DFT results

When the lanthanum scandium antimonide La4ScSb5 (I4/mmm) is calculated with r2SCAN+rVV10, the L* value is 68, the colour parameter a* is 0.00, the b* is 1 and the chroma C* is 1.
When La5Ni2Ga (I4/mcm) is calculated with r2SCAN, the mean Bader effective charge Q_B of La is 0.92 e, the mean Bader effective charge Q_B of Ni is -1.43 e and the mean Bader effective charge Q_B of Ga is -1.74 e.
We ran r2SCAN+rVV10 on the tin iridium telluride SnIrTe4 (C2/m) and found that its C46 is -10.2 GPa.
When the titanium molybdenum nitride Ti5MoN6 (C2/m) is calculated with r2SCAN, the C44 is 218 GPa, the C55 is 215 GPa, the C66 is 174 GPa, the C15 is -48.2 GPa, the C25 is 43.5 GPa and the C35 is 0.4 GPa.
When ordered Ta0.5Nb0.5MoB2 (Amm2) is calculated with r2SCAN, the partial DOS of Ta 5d states at E_F per eV and Ta atom is 0.53, the partial DOS of Nb 4d states at E_F per eV and Nb atom is 0.67, the partial DOS of Mo 4d states at E_F per eV and Mo atom is 0.69 and the partial DOS of B 2p states at E_F per eV and B atom is 0.098.
We ran r2SCAN+rVV10 on (NH4)2SnF6 (P-3m1) and found that its principal EFG component V_zz at the N site is 0.43 ×10²¹ V/m², its N-site field-gradient asymmetry parameter is 0.00, its magnitude of the N quadrupole coupling constant is 0.210 MHz, its highest-frequency N NQR line is 0.158 MHz, its principal EFG component V_zz at the Sn site is 1.81 ×10²¹ V/m² and its Sn-site field-gradient asymmetry parameter is 0.00.
We ran r2SCAN+SOC on calcium antimonide (Ca3Sb2) (Pnma) and found that its SOC-induced valence-band spin splitting is 0.00 meV, its linear-in-k valence-band spin-splitting parameter is 0.00 eV Å, its conduction-band spin splitting is 0.00 meV and its conduction band spin splitting parameter α_c is 0.00 eV Å.
When the scandium cobalt aluminum silicide Sc2CoAl4Si2 (I4/mmm) is calculated with r2SCAN, the formation energy is -0.6 eV atom⁻¹.
We ran r2SCAN+rVV10 on TmAgTe2 (P-421m) and found that its K/μ is 2.03, its speed of sound (longitudinal) is 3.28 km s⁻¹, its transverse speed of sound is 1.79 km s⁻¹, its average elastic wave velocity v_m is 1.99 km s⁻¹, its Debye temperature is 195 K and its theoretical minimum κ_L is 0.41 W m⁻¹ K⁻¹. As measured, it has a longitudinal speed of sound of 2.81 km/s (polycrystal) and a transverse speed of sound of 1.625 km/s (polycrystal).
We ran r2SCAN on WPdPt6 intermetallic (P4/mmm) and found that its L* value is 87, its colour parameter a* is 1, its b* is 1 and its chroma C* is 2.
When NaSr4Sb3O12 (P21/c) is calculated with r2SCAN, the compression modulus is 124 GPa.
We ran r2SCAN on the barium ruthenium silicide BaRu2Si2 (I4/mmm) and found that its L* value is 69, its colour parameter a* is 1, its b* is 2 and its chroma C* is 3.
When LaAg2Zn10 (Fmmm) is calculated with r2SCAN, the number of 5d electrons per lanthanum atom in filled states is 3.3, the La 5d-band center vs. E_F (occupied states) is -1.91 eV, the number of 4f electrons per lanthanum atom in filled states is 0.1, the La 4f-band center vs. E_F (occupied states) is -1.85 eV, the number of 4d electrons per silver atom in filled states is 9.8 and the Ag 4d-band center vs. E_F (occupied states) is -5.33 eV.
We ran r2SCAN on BaPt2Sn intermetallic (Pmmn) and found that its bare conduction-electron plasma energy E_p is 3.60 eV, its unscreened plasma energy (minimum over polarisation directions) is 1.25 eV, its lowest bulk plasmon energy is 10.95 eV, its plasmonic figure of merit −ε′/ε″ at 633 nm is 0.17, its solar absorptance α_s (opaque) is 45 % and its T_lum (film thickness 10 nm) is 38 %.
When V2CrPd8 intermetallic (C2/m) is calculated with r2SCAN, the N(E_F) is 0.67 per eV per atom.
We ran r2SCAN+U on CaV2(PO4)3 (C2) and found that its ∂E_g/∂p is -7.4 meV/GPa, its calculated volumetric deformation potential of the energy gap is 1.04 eV, its calculated logarithmic volume derivative of the minimum direct bandgap is 1.01 eV, its d ln M/d ln V is 0.26 and its B is 140 GPa.